We ran HSE06 on Rb2NiP2 [Cmcm] and found that its calculated band gap is 1.91 eV.
When tetragonal LiPmF4 [I41/a] is calculated with r2SCAN (remark: 4f levels left out), the calculated band gap is 8.68 eV.
When BaMn2Sb2 [I4/mmm] is calculated with HSE06, the calculated band gap is 0.78 eV. Experimentally, it has a band gap of 0.41 eV (tetragonal ThCr2Si2-type, four-probe electrical resistivity).
We ran r2SCAN+rVV10 on rhombohedral ErYN2 [R-3m] (remark: 4f levels left out) and found that its calculated band gap is 0.50 eV.
We ran HSE06 on trigonal TlNO3 [P31] and found that its calculated band gap is 4.53 eV.
We ran r2SCAN+rVV10 on tetragonal Li2Mg2Mn3As4 [I-42m] and found that its calculated band gap is 1.30 eV.
We ran r2SCAN+U+rVV10 on cubic HgV2I4 [Fd-3m] and found that its calculated band gap is 1.05 eV.
We ran HSE06 on orthorhombic Na5Te3 [Fmmm] and found that its calculated band gap is 0.07 eV.
We ran PBE on trigonal InZr2F9 [P-3m1] and found that its calculated band gap is 3.99 eV.
We ran GW (G0W0 from HSE06) on orthorhombic K2VO(O2)2F [Pnma] (start: HSE06) and found that its calculated band gap is 6.57 eV.
We ran HSE06+D3 on orthorhombic VOF3 [Imm2] and found that its calculated band gap is 5.19 eV.
We ran r2SCAN+rVV10 on c-Si and found that its calculated band gap is 0.73 eV. Experimentally, it has a band gap of 1.11 eV (diamond, 298 K).
When PbSeO4 [P21/c] is calculated with HSE06, the calculated band gap is 5.13 eV. In experiments on it, the band gap is 4.3 eV (powder, diffuse reflectance).
We ran HSE06 on rhombohedral ordered FeSe0.5S1.5 [R-3] and found that its calculated band gap is 1.84 eV.
We ran HSE06 on monoclinic Rb2Ag2Ni(CN)4 [C2/m] and found that its calculated band gap is 0.84 eV.
When tetragonal Ca2RuH4 [P42/mnm] is calculated with r2SCANh, the calculated band gap is 1.84 eV.
We ran HSE06 on Ca4Al2(CO3)(OH)12·5H2O [P1] and found that its calculated band gap is 6.50 eV.
When rhombohedral InGa3BiSb3 [R3m] is calculated with r2SCAN+rVV10, the calculated band gap is 0.00 eV.
We ran HSE06+D3 on NbS2Br2 [C2/m] and found that its calculated band gap is 2.32 eV.
When hexagonal Cs6AuO2Cl [P-6m2] is calculated with HSE06, the calculated band gap is 2.65 eV.
We ran r2SCANh on half-Heusler LiZnAs [F-43m] and found that its calculated band gap is 1.72 eV. When it is measured, the band gap is 1.51 eV (300 K, optical absorption edge).
We ran HSE06 on TaO2 [P21/c] and found that its calculated band gap is 0.65 eV. In experiments on TaO2 (P42/mnm), the band gap is 0.3 eV (film, spectroscopic ellipsometry).
We ran r2SCAN on Rb2TcOF4 [P4/mmm] and found that its calculated band gap is 1.79 eV.
When LaBeZnH7 [Cm] is calculated with r2SCANh, the calculated band gap is 3.16 eV.